Computed values

Compound  Space group  System  measured  Functional  Remark  Result
gold(I) bromide  No. 141  -  -  AM05  -  conduction-band effective mass 0.85 m_0
HfSi5N8  No. 6  -  -  GLLB-SC  -  hole effective mass mh* harmonically averaged over directions 1.349 m_0
K6TaNbO16  No. 5  -  -  GGA-PBE  -  formation enthalpy -1.4 eV per atom
BiSb2S3  No. 156  -  -  PBE+D3(BJ)  -  density 6.007 g/cc; mean nearest-neighbor separation 2.772 Å; length of lattice vector a 4.021 Å; lattice constant c 21.67 Å; mean first-shell distance at the S site 2.919 Å
vanadium disulfide  No. 136  -  -  r2SCAN meta-GGA  -  calculated bandgap 0.0 eV
HfTa2Nb4N7  No. 12  -  -  SevenNet-0 (machine-learned potential)  -  volume per atom 11 Å^3/atom
hexagonal gallium nitride  -  -  highest zone-centre phonon = 692 cm⁻¹ (300 K, inelastic x-ray scattering)  GGA-PBE  without LO-TO splitting  highest optical phonon frequency at Γ 654 cm-1
MnSiCO  No. 8  -1.5% equibiaxial strain in (001)  -  GGA-PBE  -  length of lattice vector a 5.266 Å; lattice parameter b 3.097 Å; lattice constant c 5.419 Å; density 4.173 g/cc; mean nearest-neighbor separation 1.850 Å; shortest O nearest-neighbour distance 1.765 Å
WTiGe2Si2  No. 99  -  -  MACE-MPA-0 (machine-learned potential)  -  min. optical phonon freq. at Γ (imag. as negative) 91.41 cm-1
RuRhCo2  No. 156  -  -  GGA-PBEsol  -  Drude plasma energy ħω_p along the c axis 5.681 eV; direction-averaged ρλ 5.712 10⁻¹⁶ Ω m²; basal-plane resistivity scaling figure of merit (ρ0λ) 5.483 10⁻¹⁶ Ω m²; ρ0λ along c 6.232 10⁻¹⁶ Ω m²
Mn2FePt  P4/mmm  -  -  SevenNet-0 (machine-learned potential)  without LO-TO splitting  highest optical phonon frequency at Γ 244 cm-1
Pb2SSe  No. 166  -  PbS0.5Se0.5 (alloy, Fm-3m): band gap = 0.33 eV (300 K)  PBE0  -  calculated bandgap 1.4 eV
hexagonal close-packed aluminum  -  -  -  WC  -  DOS near EF (about ±0.2 eV) 0.411 states/eV per atom
TiSi3C4  No. 156  -  -  PET-OMat-S (machine-learned potential)  -  incompressibility 188 GPa
Pt3NiAl4  No. 146  -  -  GGA-PBE  doubtful: it includes the strain energy of another functional's geometry  formation enthalpy -0.9 eV per atom
AgMnF3  No. 221  -  -  GGA-PBE  not the ground state  largest on-site spin moment 3.943 μ_B